Computed values

Compound  Space group  Case  measured  Method  Result
PdNiGe  P6<sub>3</sub>/mmc  -  PdNiGe (PbFCl type, P4/nmm): density = 9.74 g/cm³ (X-ray density, X-ray diffraction)  PBEsol  theoretical density 10.12 g/cm3; formation energy with respect to competing phases 115 meV/atom; total DOS at the Fermi energy 0.62 per eV per atom
AlGaNb  Imm2  -  -  r²SCAN  theoretical density 6.48 g/cm3; crystal binding energy relative to isolated atoms 4.46 eV per atom; total DOS at the Fermi energy 0.488 per eV per atom
AlSb  -  -  band gap = 1.63 eV (300 K, bulk)  r²SCAN+rVV10  calculated band gap 1.44 eV
GaFeCdCaO<sub>5</sub>  P2<sub>1</sub>2<sub>1</sub>2<sub>1</sub>  -  -  r²SCAN  E<sub>f</sub> -2.06 eV per atom
HgS<sub>8</sub>  C2  -  -  r²SCAN+rVV10  E<sub>f</sub> 0.13 eV per atom
Co2CuTe  P-3m1  -  -  r²SCAN  maximum local moment m<sub>max</sub> 2.13 Bohr magnetons; magnetization 0.00 T; Fermi-level spin polarization magnitude 0.00 %; FM stabilisation energy against the most favourable competing order -5 meV per magnetic atom
In2V3Cl8  P63/mmc  -  -  r²SCAN+rVV10  calculated direct gap E<sub>g</sub>^dir 1.44 eV
Mn4N3  Cmmm  (201) surface  -  RPBE  E<sub>ads</sub>(N) from RPBE -0.19 eV
Sn<sub>2</sub>Bi<sub>2</sub>O<sub>7</sub>  P4<sub>1</sub>2<sub>1</sub>2  -  -  r²SCAN  theoretical density 8.37 g/cm3; formation energy with respect to competing phases 14 meV/atom; crystal binding energy relative to isolated atoms 4.44 eV per atom
orthorhombic FeYO<sub>3</sub>  -  -  -  PBEsol  shear elastic modulus 75 GPa; Young's modulus (Y) 198 GPa
V<sub>2</sub>Sr<sub>2</sub>AsO<sub>3</sub>  P2/c  -  -  r²SCAN, for its lowest face  specific surface energy 1.10 J/m²; electron work function 3.20 eV
ordered Cs<sub>0.5</sub>Li<sub>0.5</sub>CaReO<sub>5</sub>  P4/nmm  -  -  HSE06  calculated band gap 3.22 eV
K2YScSe4  P2/m  -  -  HSE06  calculated direct gap E<sub>g</sub>^dir 2.51 eV; calculated band gap with SOC 2.36 eV; theoretical density 3.96 g/cm3; formation energy with respect to competing phases 10 meV/atom
RhRuLa<sub>2</sub>Ge<sub>2</sub>  P-4m2  (001) face  -  r²SCAN  vacuum work function 2.10 eV
Cd31ReTe24Se8  Cmm2  -  -  r²SCAN+rVV10  total magnetic moment per atom 0.08 μ_B/atom
Re<sub>2</sub>W<sub>3</sub>Ba<sub>8</sub>O<sub>24</sub>  R-3m  -  volume = 14.64 Å³/atom (diffraction)  r²SCAN  cell volume per atom 14.7 Å3/atom